In experiments on Li3PO4 (Pmn21), the volume is 9.72 Å³/atom (diffraction). β-Li₃PO₄ (No. 31) was studied in MACE-MPA-0 (machine-learned potential), where its mean atomic volume equals 10.2 Å3/atom.
Within GFN1-xTB (tight binding), SnSi₃Ge₄ (No. 215) (-0.75% (111) biaxial strain) is found to have a mean atomic volume of 23.8 Å3/atom.
NiPd₂RuGe₂ (No. 115) (+1% (001) biaxial strain) was studied in DFT-PBEsol, where its mean atomic volume equals 14.2 Å3/atom.
Within PET-OMat-S (machine-learned potential), Pt₄MoZrSi₆ (No. 6) (uniaxial strain ε = -1.5% along [001]) is found to have a mean atomic volume of 15.6 Å3/atom.